First-principles data

Crystal	Space group	Case	Theory	Remark	Result	experimental value
Sc2InAlN4	R3m	-	DFT (r2SCAN)	doubtful	lattice thermal conductivity (κxx + κyy + κzz)/3 at 300 K 7.501 W m-1 K-1; κL (⊥ c, 300 K) 8.751 W m-1 K-1; phonon thermal conductivity along the c-axis at 300 K 5.001 W m-1 K-1; directionally averaged lattice thermal conductivity at 300 K without isotope scattering 7.505 W m-1 K-1	-
hexagonal ordered Mg0.5Zn0.5O	P63mc	pressure: 3 GPa	PET-MAD-S 1.6 (machine-learned potential)	-	lattice thermal conductivity (κxx + κyy + κzz)/3 at 300 K 38.60 W m-1 K-1; κL (⊥ c, 300 K) 45.51 W m-1 K-1; phonon thermal conductivity along the c-axis at 300 K 24.77 W m-1 K-1; directionally averaged lattice thermal conductivity at 300 K without isotope scattering 42.51 W m-1 K-1	-
MgZn3S2Se2	Amm2	-	PET-OMAD-S (machine-learned potential)	-	lattice thermal conductivity (κxx + κyy + κzz)/3 at 300 K 10.28 W m-1 K-1; directionally averaged lattice thermal conductivity at 300 K without isotope scattering 10.72 W m-1 K-1	-
tetragonal Be4CdTe5	I-4m2	-	DFT (r2SCAN)	doubtful	lattice thermal conductivity (κxx + κyy + κzz)/3 at 300 K 11.17 W m-1 K-1; κL (⊥ c, 300 K) 14.22 W m-1 K-1; directionally averaged lattice thermal conductivity at 300 K without isotope scattering 12.17 W m-1 K-1	-
rhombohedral AlGa3Mg2O8	R3m	biaxial ε∥ = -1.5%, (0001) plane	PET-OMAD-S (machine-learned potential)	-	lattice thermal conductivity (κxx + κyy + κzz)/3 at 300 K 18.18 W m-1 K-1; κL (⊥ c, 300 K) 17.15 W m-1 K-1; phonon thermal conductivity along the c-axis at 300 K 20.25 W m-1 K-1; directionally averaged lattice thermal conductivity at 300 K without isotope scattering 18.43 W m-1 K-1	-
hexagonal LiO	P-62m	pressure: 3 GPa	DFT (r2SCAN)	-	lattice thermal conductivity (κxx + κyy + κzz)/3 at 300 K 10.59 W m-1 K-1; κL (⊥ c, 300 K) 9.864 W m-1 K-1; phonon thermal conductivity along the c-axis at 300 K 12.05 W m-1 K-1; directionally averaged lattice thermal conductivity at 300 K without isotope scattering 10.66 W m-1 K-1	-
Ga2AlBN4	P-42m	+0.75% biaxial strain in the (001) plane	PET-OMAD-S (machine-learned potential)	-	lattice thermal conductivity (κxx + κyy + κzz)/3 at 300 K 73.99 W m-1 K-1; κL (⊥ c, 300 K) 80.30 W m-1 K-1; phonon thermal conductivity along the c-axis at 300 K 61.38 W m-1 K-1; directionally averaged lattice thermal conductivity at 300 K without isotope scattering 80.01 W m-1 K-1	-
trigonal Al3Ga2InAs6	P3m1	-	PET-OMat-S (machine-learned potential)	-	lattice thermal conductivity (κxx + κyy + κzz)/3 at 300 K 18.11 W m-1 K-1; κL (⊥ c, 300 K) 21.14 W m-1 K-1; phonon thermal conductivity along the c-axis at 300 K 12.05 W m-1 K-1; directionally averaged lattice thermal conductivity at 300 K without isotope scattering 18.27 W m-1 K-1	-
rhombohedral ZnMg6O7	R-3m	pressure: 8 GPa	DFT (r2SCAN)	-	lattice thermal conductivity (κxx + κyy + κzz)/3 at 300 K 25.41 W m-1 K-1; κL (⊥ c, 300 K) 30.43 W m-1 K-1; phonon thermal conductivity along the c-axis at 300 K 15.39 W m-1 K-1; directionally averaged lattice thermal conductivity at 300 K without isotope scattering 27.72 W m-1 K-1	-
tetragonal Ga2ZnGeN4	I-42m	biaxial ε∥ = +3%, (001) plane	DFT (r2SCAN)	-	lattice thermal conductivity (κxx + κyy + κzz)/3 at 300 K 65.36 W m-1 K-1; κL (⊥ c, 300 K) 64.78 W m-1 K-1; phonon thermal conductivity along the c-axis at 300 K 66.52 W m-1 K-1; directionally averaged lattice thermal conductivity at 300 K without isotope scattering 70.65 W m-1 K-1	-
cubic TiZn2O4	Fd-3m	-	PET-MAD-S 1.6 (machine-learned potential)	-	lattice thermal conductivity (κxx + κyy + κzz)/3 at 300 K 8.639 W m-1 K-1; directionally averaged lattice thermal conductivity at 300 K without isotope scattering 8.756 W m-1 K-1	-
cubic PtTiSi	F-43m	biaxial ε∥ = +0.5%, (001) plane	PET-MAD-S 1.6 (machine-learned potential)	-	lattice thermal conductivity (κxx + κyy + κzz)/3 at 300 K 36.19 W m-1 K-1; κL (⊥ c, 300 K) 36.27 W m-1 K-1; phonon thermal conductivity along the c-axis at 300 K 36.02 W m-1 K-1; directionally averaged lattice thermal conductivity at 300 K without isotope scattering 37.51 W m-1 K-1	-
MgCdTe2	P-4m2	at 1.5 GPa	DFT (PBEsol)	doubtful: two programs disagree under PBEsol	lattice thermal conductivity (κxx + κyy + κzz)/3 at 300 K 3.450 W m-1 K-1; κL (⊥ c, 300 K) 3.522 W m-1 K-1; directionally averaged lattice thermal conductivity at 300 K without isotope scattering 3.500 W m-1 K-1	-
cubic AlSb	F-43m	-3% uniaxial deformation along [111]	PET-OMat-S (machine-learned potential)	-	lattice thermal conductivity (κxx + κyy + κzz)/3 at 300 K 35.20 W m-1 K-1; κL (⊥ c, 300 K) 35.54 W m-1 K-1; phonon thermal conductivity along the c-axis at 300 K 34.50 W m-1 K-1; directionally averaged lattice thermal conductivity at 300 K without isotope scattering 35.88 W m-1 K-1	AlSb (F-43m): thermal conductivity = 60 W/(m K) (298 K, undoped); unstrained AlSb (F-43m): thermal conductivity = 0.6 W/(cm K) (298 K, lattice part); unstrained AlSb (sphalerite, F-43m): thermal conductivity = 60 W/(m K) (300 K)
tetragonal ordered In0.6Al0.4As	I-4m2	-	PET-OMat-S (machine-learned potential)	-	lattice thermal conductivity (κxx + κyy + κzz)/3 at 300 K 12.92 W m-1 K-1; κL (⊥ c, 300 K) 15.28 W m-1 K-1; directionally averaged lattice thermal conductivity at 300 K without isotope scattering 12.93 W m-1 K-1	-
tetragonal HfSiO4	P-421m	-	DFT (PBEsol)	doubtful: two programs disagree under PBEsol	lattice thermal conductivity (κxx + κyy + κzz)/3 at 300 K 5.703 W m-1 K-1; κL (⊥ c, 300 K) 6.013 W m-1 K-1; phonon thermal conductivity along the c-axis at 300 K 5.082 W m-1 K-1; directionally averaged lattice thermal conductivity at 300 K without isotope scattering 5.716 W m-1 K-1	HfSiO4 (I41/amd): thermal conductivity = 13.3 W/(m K) (polycrystal, 97.6% dense, 303 K, laser flash and hot disk), thermal conductivity = 11 W/(m K) (polycrystal, 295 K)
trigonal PbMg2S3	P-3m1	biaxial ε∥ = +2%, (0001) plane	PET-OMAD-S (machine-learned potential)	-	lattice thermal conductivity (κxx + κyy + κzz)/3 at 300 K 1.901 W m-1 K-1; κL (⊥ c, 300 K) 2.033 W m-1 K-1; phonon thermal conductivity along the c-axis at 300 K 1.636 W m-1 K-1; directionally averaged lattice thermal conductivity at 300 K without isotope scattering 1.911 W m-1 K-1	-
orthorhombic Ga3P2As	Pmn21	-	PET-OMAD-S (machine-learned potential)	-	lattice thermal conductivity (κxx + κyy + κzz)/3 at 300 K 26.63 W m-1 K-1; directionally averaged lattice thermal conductivity at 300 K without isotope scattering 27.30 W m-1 K-1	-
orthorhombic Li5NCl2	Immm	-	DFT (r2SCAN)	-	lattice thermal conductivity (κxx + κyy + κzz)/3 at 300 K 2.080 W m-1 K-1; directionally averaged lattice thermal conductivity at 300 K without isotope scattering 2.099 W m-1 K-1	-
orthorhombic Zn2MgTe3	Cmc21	-	PET-OMat-S+D3(BJ) (machine-learned potential)	-	lattice thermal conductivity (κxx + κyy + κzz)/3 at 300 K 9.099 W m-1 K-1; directionally averaged lattice thermal conductivity at 300 K without isotope scattering 9.390 W m-1 K-1	-
θ-Al2O3	-	+2.4% uniaxial deformation along [100]	PET-OMAD-S (machine-learned potential)	-	lattice thermal conductivity (κxx + κyy + κzz)/3 at 300 K 34.06 W m-1 K-1; directionally averaged lattice thermal conductivity at 300 K without isotope scattering 34.13 W m-1 K-1	unstrained Al2O3 (phase not stated): thermal conductivity = 0.35 W/(cm K), or 35 W/(m K) (ceramic, 99.7 HF grade)
monoclinic ScCuO2	C2/m	-	DFT (r2SCAN)	-	lattice thermal conductivity (κxx + κyy + κzz)/3 at 300 K 29.19 W m-1 K-1; directionally averaged lattice thermal conductivity at 300 K without isotope scattering 29.80 W m-1 K-1	-
trigonal Al6N5P	P31m	biaxial ε∥ = -1.2%, (0001) plane	PET-OMAD-S (machine-learned potential)	-	lattice thermal conductivity (κxx + κyy + κzz)/3 at 300 K 72.46 W m-1 K-1; κL (⊥ c, 300 K) 70.42 W m-1 K-1; phonon thermal conductivity along the c-axis at 300 K 76.54 W m-1 K-1; directionally averaged lattice thermal conductivity at 300 K without isotope scattering 72.50 W m-1 K-1	-
orthorhombic Cd2MgSe3	Cmc21	-	PET-OMAD-S (machine-learned potential)	-	lattice thermal conductivity (κxx + κyy + κzz)/3 at 300 K 3.526 W m-1 K-1; directionally averaged lattice thermal conductivity at 300 K without isotope scattering 3.581 W m-1 K-1	-